DFT results

cubic AgF₆GaK₂ (space group No. 225) by GGA-PBEsol => G_VRH 12.67 GPa, aggregate Young's modulus Y (VRH) 35.36 GPa, elastic tensor component C11 91.99 GPa, elastic tensor component C12 38.44 GPa, elastic tensor component C44 7.27 GPa, Poisson's ratio (Voigt–Reuss–Hill average) 0.395
orthorhombic AgAlF₅K (space group No. 47) by GGA-PBE => me* 0.66 m_0
B2 AlCo, +1% biaxial strain in the (110) plane, other dimensions held by EAM (force field) => wavenumber of the lowest-lying optical phonon at the Brillouin zone centre (negative if imaginary) 345.8 cm-1
orthorhombic B₄CoFe₃ (space group No. 20) by GGA-PBE => electronic density of states near the Fermi level (within about 0.4 eV) 0.688 states/eV per atom, spin polarization P close to the Fermi level -57.20 %, largest local magnetic moment (spin contribution) 1.453 μB
NbSeTe (space group P-6m2), on the lattice of ReSeTe by PBE+D3(BJ) => average nearest-neighbor distance 2.676 angstrom, average nearest-neighbor distance at the 6-coordinate Nb site 2.676 angstrom
trigonal Mo₂N₄WZr (space group No. 164), +1.2% biaxial strain in the (0001) plane by GGA-PBE => atomic volume 10.8 A^3/atom
tetragonal Al₂AsInP₂ (space group No. 119), on the lattice of InGa2P2As by GGA-PBEsol => elastic tensor component C33 110.9 GPa, elastic tensor component C44 50.74 GPa
NTi, at 12 GPa by MEAM (force field) => atomic volume 9.2 A^3/atom; vs measured: NTi (Fm-3m) at ambient pressure: volume = 9.51 Å³/atom (diffraction)
tetragonal InO₆SbSr₂ (space group No. 123), on the lattice of Ba2InSbO6 by MACE-MPA-0+D3(BJ) (machine-learned potential) => G_VRH 47.51 GPa, aggregate Young's modulus Y (VRH) 122.5 GPa, elastic tensor component C11 216.6 GPa, elastic tensor component C12 54.22 GPa, elastic tensor component C13 41.39 GPa, elastic tensor component C33 172.3 GPa
orthorhombic BiLi₂O₄Sb (space group No. 51) by r²SCAN => me* 0.29 m_0
monoclinic NbSb₂Ta (space group No. 7) by GGA-PBEsol (remark: doubtful) => G_VRH 63.13 GPa, aggregate Young's modulus Y (VRH) 165.1 GPa, Poisson's ratio (Voigt–Reuss–Hill average) 0.308, speed of sound (longitudinal, polycrystalline) 4.676 km/s, shear sound speed (polycrystalline) 2.465 km/s, Debye temperature from elastic wave velocities 299.0 K
tetragonal CoMnO₆Sr₂ (space group No. 123), -3% uniaxial strain along [110] by SevenNet-l3i5 (machine-learned potential) => E(ε) − E(0) -4.967 meV per atom, longitudinal stress in uniaxial tension (+) or compression (−) -0.744 GPa
rhombohedral AlGa₂InO₆ (space group No. 146), -3% biaxial strain in the (0001) plane, other dimensions held by DFT-LDA => calculated minimum vertical band gap 2.865 eV
AsIn, -1.5% uniaxial strain along [111] by PET-OMat-S+D3(BJ) (machine-learned potential) (remark: without LO-TO splitting) => highest optical phonon frequency at Γ 212 cm-1; vs measured: unstrained AsIn (zinc blende, F-43m): highest zone-centre phonon = 217.3 cm⁻¹ (300 K, Raman)
trigonal CdMgS₄Zn₂ (space group No. 156) by revPBE+D3(BJ) => direction-averaged hole mass mh (harmonic mean) 0.666 m_0
hexagonal Cl₂MoN₂Ta (space group No. 187) by r2SCAN+rVV10 (remark: doubtful: it includes the strain energy of another functional's geometry) => ΔHf -0.40 eV atom⁻¹